Calculated properties

At the PBE level, B2 RhAl (Pm-3m) shows an E_form of -1.1 eV per atom. When it is measured, the formation enthalpy is -212.7 kJ/mol (powder, direct synthesis calorimetry). At the LDA level, CaZn2Si2 (Imm2) (remark: doubtful: it includes the strain energy of another functional's geometry) shows an E_form of -0.3 eV per atom. According to WC, BaSbO2Cl (Cmcm) has an E_form of -2.1 eV per atom. According to MACE-MPA-0 (machine-learned potential), In6Al2SbAs7 (Amm2) has an E_form of -0.3 eV per atom. At the PBE level, Nb6AsP5 (Imm2) (remark: doubtful: it includes the strain energy of another functional's geometry) shows an E_form of -1.0 eV per atom. At the r2SCAN level, a 2D sheet of orthorhombic SnS (Pnma) (1-layer-thick film) (remark: doubtful: it includes the strain energy of another functional's geometry) shows an E_form of -0.4 eV per atom. At the PBEsol level, Al4In2PAs5 (Pm) shows an E_form of -0.4 eV per atom. At the PBEsol level, LaB2O4Cl (P-1) shows an E_form of -2.8 eV per atom. According to MACE-MPA-0+D3(BJ) (machine-learned potential), Mg2HfZrTi2O10 (Cm) has an E_form of -3.3 eV per atom. According to PET-OMat-S (machine-learned potential), Hf3C2N (I4/mmm) has an E_form of -1.3 eV per atom. At the r2SCAN+D3(BJ) level, paraguanajuatite (Bi2Se3) (remark: doubtful: it includes the strain energy of another functional's geometry) shows an E_form of -0.4 eV per atom. Experimentally, it has a formation enthalpy of -33.9 kcal/mol (298 K, vapour pressure). According to PBE, AgNiCuAl (P4mm) (remark: doubtful: it includes the strain energy of another functional's geometry) has an E_form of -0.2 eV per atom. According to LDA, Hg2SSe (P3m1) (remark: doubtful: it includes the strain energy of another functional's geometry) has an E_form of -0.2 eV per atom. At the r2SCAN+rVV10 level, W2Mo2S5Se3 (Pm) (remark: doubtful: it includes the strain energy of another functional's geometry) shows an E_form of -0.9 eV per atom. At the SevenNet-l3i5 (machine-learned potential) level, GaInO3 (Cm) shows an E_form of -1.6 eV per atom. At the PBE level, Cd2HgZn2S5 (Cm) shows an E_form of -0.6 eV per atom.